Computed values

[HSEsol] Nb2O5 (I4/mmm): calculated Eg = 2.3 eV; vs observed: Nb2O5 (phase not stated): band gap = 3.4 eV (n-type)
[GGA-PBEsol] ZrGa2-type Al2Ti: DOS within ~0.2 eV of EF = 0.441 states/eV per atom
[GGA-PBE] GaAlNP (R3m), at 4 GPa: mean atomic volume = 15 A^3/atom
[LDA] ordered Ga0.5Al0.5Sb (P3m1), (11-20) biaxial strain, ε∥ = -4.5%, ε⊥ = 0: total energy per atom referenced to zero strain = 53.91 meV atom⁻¹, half-trace of the in-plane stress tensor (compression negative) = -7.403 GPa
[GGA-PBE] Nb6AsP5 (Cm), +2% uniaxial strain along [001]: calculated Eg = 0.0 eV
[GGA-PBEsol] Al2CoNi (Fm-3m): net magnetic moment μ = 0.2 μ_B/atom
[GGA-PBE] Al5AuS8 (F-43m): mean atomic volume = 19 A^3/atom
[rSCAN] rhombohedral perovskite Cl3CsGe: mean atomic volume = 32 A^3/atom
[r²SCAN] HfTa2WC4 (R3m), -2% biaxial strain in the (0001) plane: DOS within ~0.4 eV of EF = 0.285 states/eV per atom, total energy per atom referenced to zero strain = 19.12 meV atom⁻¹, half-trace of the in-plane stress tensor (compression negative) = -13.82 GPa
[PBE0@PBE] KO6YZr2 (Amm2): calculated Eg = 6.4 eV
[GGA-PBEsol] ordered Mg0.25Cd0.5Zn0.25S (P3m1), +1% equibiaxial strain in (0001): total energy per atom referenced to zero strain = 1.265 meV atom⁻¹, half-trace of the in-plane stress tensor (compression negative) = 1.023 GPa
[LDA] ordered Sn0.6Ge0.4 (P4/mbm), +0.5% [110] uniaxial strain: DOS within ~0.2 eV of EF = 0.470 states/eV per atom, total energy per atom referenced to zero strain = 0.094 meV atom⁻¹, stress along the uniaxial loading direction (positive for tension) = 0.257 GPa
[rVV10] MnTe (Cmcm), +4.5% biaxial strain in the (001) plane: DOS within ~0.4 eV of EF = 0.661 states/eV per atom, highest spin moment of any atom = 3.665 μ_B; vs observed: unstrained MnTe (NiAs type, P63/mmc): ordered moment = 5 μB (for Mn)
[rigid-ion Morse (force field)] cubic perovskite BaO3Zr, (001) biaxial strain, ε∥ = +4.5%, ε⊥ = 0 (remark: without LO-TO splitting): highest Γ-point phonon frequency = 791 cm⁻¹; vs observed: unstrained BaO3Zr (cubic perovskite, Pm-3m): highest zone-centre phonon = 516 cm⁻¹ (single crystal, infrared reflectivity with Kramers-Kronig analysis)
[GGA-PBEsol] C4CaZr (P2/m), ordered P-1 structure with 67% unlike-atom pairs: ΔHf = 0.1 eV atom⁻¹
[GFN1-xTB (tight binding)] 2H-NbS2, under an applied pressure of 8 GPa: mean atomic volume = 15 A^3/atom